Within r²SCAN, La4NiPtSb4 [P21/m] is found to have a volume of 28.7 Å³ per atom.
rhombohedral Sc3LuO6 [R3, #146] was studied in r²SCAN, where its formation energy equals -3.81 eV per atom.
monoclinic MnRbF5 [C2/c, #15] was studied in r2SCAN+U, where its largest altermagnetic splitting equals 0.09 eV, its mean altermagnetic splitting equals 0.016 eV and its lead of the best altermagnetic order over the best other equals 0.0 meV per magnetic atom.
Within r²SCAN, orthorhombic MoUB4 [Pbam, #55] (remark: metallic, and in good metals electrons carry most of the heat) is found to have a Debye mean of the sound speeds of 4.91 km/s, a highest sound speed in any direction of 7.33 km/s, a lowest sound speed in any direction of 3.85 km/s, an acoustic impedance of a polycrystal of 69.7 MRayl and a least lattice thermal conductivity at 300 K by Cahill's model of 1.44 W/(m K).
Ruddlesden–Popper Al2Nd2SrO7 was studied in r²SCAN, where its volume equals 11.7 Å³ per atom.
Within GGA-PBE, tetragonal Bi2LaO4I [P4/mmm, #123] is found to have a density of 7.71 g/cm³ and a cohesive energy of 4.77 eV/atom.
monoclinic Au3P3H4 [C2/c, #15] was studied in r²SCAN, where its formation energy equals -0.06 eV per atom.
MnNi6AlH [F-43m] was studied in GGA-PBE, where its net magnetic moment equals 0.50 μB per atom.
monoclinic Cr2BaF7 [Cc, #9] was studied in r²SCAN, where its net magnetic moment equals 0.00 μB per atom.
trigonal Os2MnO6 [P312, #149] was studied in r2SCAN+U, where its net magnetic moment equals 0.53 μB per atom.
Within r2SCAN+rVV10, trigonal MoP3S2 [P-3m1, #164] is found to have a net magnetic moment of 0.00 μB per atom.
tetragonal tetralithium orthosilicate [I41/amd, #141] was studied in HSE, where its net magnetic moment equals 0.00 μB per atom.
Within r2SCAN+U, Li5V3Te7O30 [P1] is found to have a bulk modulus of 66 GPa, a shear modulus of 29 GPa and a Young's modulus of 76 GPa.
Measurements on RbGeBr3 (perovskite) find a band gap of 2.74 eV. rhombohedral rubidium germanium bromide [R3m, #160] was studied in HSE, where its computed band gap equals 1.26 eV.
Within HSE, cubic TaRuK2O6 [Fm-3m, #225] is found to have a formation energy of -1.95 eV per atom.
Within GGA-PBEsol, orthorhombic SnNi2La5 [Ima2, #46] is found to have a density of 7.15 g/cm³ and a states at Fermi level of 0.89 per eV per atom.
Experimentally, MgSe (zinc blende, F-43m) has a band gap of 4.05 eV (300 K). rock-salt magnesium selenide [Fm-3m, #225] was studied in GW (G0W0 from HSE06), where its computed band gap equals 3.71 eV.
hexagonal antimony pentachloride [P63/mmc, #194] was studied in r2SCAN, on the structure from r2SCAN+D4, of the electrons alone, where its refractive index in r2SCAN equals 1.691 and its birefringence in r2SCAN equals 0.088.
As measured, Mn4N (Pm-3m) has a saturation moment per atom of 0.22 μB. Within GGA-PBE, epsilon-tetramanganese nitride is found to have a net magnetic moment of 0.34 μB per atom.
Within r2SCAN+U, CuFeF5 [C2] is found to have a volume of 11.8 Å³ per atom.
CsGaGeTe4 [C2] was studied in r2SCAN+rVV10, where its volume equals 38.2 Å³ per atom.
In the lab, LaKO2 (R-3m) shows a density of 4.72 g/cm³ (α-NaFeO2 type, X-ray density). Within r2SCAN+rVV10, rhombohedral LaKO2 [R-3m, #166] is found to have a density of 4.76 g/cm³, an energy above competing phases of -115 meV/atom and a cohesive energy of 5.62 eV/atom.
tetragonal Ac2MnNiO6 [I4/m, #87] was studied in r2SCAN+U, where its density equals 9.07 g/cm³ and its energy above competing phases equals -48 meV/atom.
Within r2SCAN+U, tetragonal NiLi3OF3 [P4/mmm, #123] is found to have a volume of 8.5 Å³ per atom.
Measurements on V4O7 (P-1) find a volume of 9.82 Å³/atom (diffraction). monoclinic tetravanadium heptoxide [P21/c, #14] was studied in r2SCAN+U, where its volume equals 10.8 Å³ per atom.
SiP2O7 [I-4] was studied in GGA-PBE, where its computed least direct gap equals 5.21 eV.
rhombohedral Al2Ba4O7 [R-3m, #166] was studied in GGA-PBE, where its density equals 4.33 g/cm³ and its cohesive energy equals 5.41 eV/atom.
orthorhombic LuLaS3 [Pnma, #62] was studied in r2SCAN+rVV10, where its density equals 5.94 g/cm³, its energy above competing phases equals 29 meV/atom and its cohesive energy equals 6.05 eV/atom.
Within r²SCAN, hexagonal Co3V2Si [P63/mmc, #194] (spin polarization neglected) is found to have a density of 7.55 g/cm³, a cohesive energy of 4.94 eV/atom and a states at Fermi level of 1.36 per eV per atom.
TlAlSi2S6 [I4/mcm] was studied in r2SCAN+rVV10, where its bulk modulus equals 22 GPa.
Within r²SCAN, Ce3Y4O12 [P-1] is found to have a net magnetic moment of 0.00 μB per atom.
Experiment gives GaNa5O4 (Pbca) a volume of 13.79 Å³/atom (diffraction). tetragonal GaNa5O4 [P-4m2, #115] was studied in r²SCAN, where its volume equals 14.1 Å³ per atom.